W2Mo2S7Se (space group P3m1), +2% biaxial strain in the (0001) plane | PBE+D3(BJ) | mean atomic volume: 18.2 Å3/atom
magnetite (iron(II,III) oxide), +1.6% biaxial strain in the (001) plane | SevenNet-0 (machine-learned potential) | E(ε) − E(0): 2.165 meV atom⁻¹ | average in-plane stress (σxx + σyy)/2 (tensile > 0): 1.931 GPa
B19 WIr (space group Pmma) | DFT (PBEsol) | mean atomic volume: 14.8 Å3/atom; vs lab value: volume 14.78 Å³/atom (diffraction)
In2GaAlN4 (space group P3m1) | DFT (PBEsol) | computed lowest direct bandgap: 0.504 eV